{"compound": "In4AlP3Sb2", "space_group": "R3m", "method": "SCAN", "remark": "doubtful: it includes the strain energy of another functional's geometry", "formation energy per atom [eV per atom]": -0.23}
{"compound": "tetragonal BaFCl", "space_group": "P4/nmm, #129", "system": "(100) plane strained biaxially by -1.5%", "method": "GGA-PBEsol", "atomic volume [Å3/atom]": 22.1, "experiment": "unstrained BaFCl (P4/nmm): volume = 23.25 Å³/atom (diffraction)"}
{"compound": "trigonal CdZnSe2", "space_group": "P3m1, #156", "method": "r2SCAN+D4", "atomic volume [Å3/atom]": 25.5}
{"compound": "InScN2", "space_group": "P3m1", "method": "GLLB-SC", "conduction-band effective mass [m_e]": 0.23}